DFT results

* NbMo3Se5Te3 in P3m1: PBEsol magnetic moment 0.00 μB per atom
* FePt2Pd in Pmmm: PBEsol magnetic moment 0.93 μB per atom
* Mn5Ga2Ge in I-4m2, +1% isotropic strain within the (001) plane: HSE12s (remark: not the ground state) magnetic moment 0.00 μB per atom
* RbOsF6 in R-3m: r²SCAN magnetic moment 0.38 μB per atom
* SrMg2NiF8 in P2/m: r²SCAN magnetic moment 0.17 μB per atom
* ZrCo2Al in Fm-3m, keeping the ZrCo2Ga lattice: rev-vdW-DF2+SOC magnetic moment 0.24 μB per atom; vs experimental value: unstrained ZrCo2Al (L2_1, Fm-3m): saturation moment per atom = 0.152 μB
* USbTe in I4/mmm: r²SCAN magnetic moment 0.92 μB per atom; vs experimental value: USbTe (P4/nmm): saturation moment per atom = 0.6433 μB (2 K, vibrating-sample magnetometry)
* Cu2Co8In5Ga in I4/mmm: PBEsol+SOC magnetic moment 0.17 μB per atom
* NaAg3VTe4 in P-43m: LDA magnetic moment 0.11 μB per atom
* Fe5Al2 in R-3m: PBEsol magnetic moment 1.43 μB per atom
* ZrNi2Cd3 in P6/mmm, keeping the ZrNi2Zn3 lattice: SCAN magnetic moment 0.00 μB per atom
* CrMnPt6 in P4/mmm, +2% isotropic strain within the (110) plane: r2SCAN-L magnetic moment 0.92 μB per atom
* Na2FeBr4 in Cmmm, magnetic ordering: UUD: BLYP magnetic moment 0.19 μB per atom
* Mn4Se3S in P-43m: PBEsol+SOC (remark: not the ground state) magnetic moment 2.40 μB per atom
* Rb4IrS4 in C2/m, keeping the Cs4IrS4 lattice: optB88-vdW magnetic moment 0.33 μB per atom
* Fe2Pt5Ni3 in C2/m, uniaxial strain ε = -2% along [010]: PBEsol magnetic moment 0.94 μB per atom
* CoNi3 in P4/nmm: PBEsol magnetic moment 0.87 μB per atom; vs experimental value: CoNi3 (Fm-3m): saturation moment per atom = 0.9 μB (extrapolated to 0 K and infinite field, magnetic induction)
* NaVO2 in P2/c: GAM magnetic moment 0.00 μB per atom
* V5Ge3 in P63/mcm, uniaxial strain ε = -2% along [1-100]: PBEsol magnetic moment 0.11 μB per atom
* HfTiV2Se2Te6 in P1, keeping the HfTiZr2Se2Te6 lattice: HISS magnetic moment 0.30 μB per atom
* FeCuO3 in R-3: rVV10+U (remark: doubtful) magnetic moment 0.00 μB per atom
* La2Ni17 in R-3m: LDA magnetic moment 0.32 μB per atom
* Mn5Fe4Pd in P4/mmm: optPBE-vdW magnetic moment 1.72 μB per atom
* Mn3NP in Cmcm, magnetic ordering: ferromagnetic: OFR2 magnetic moment 1.41 μB per atom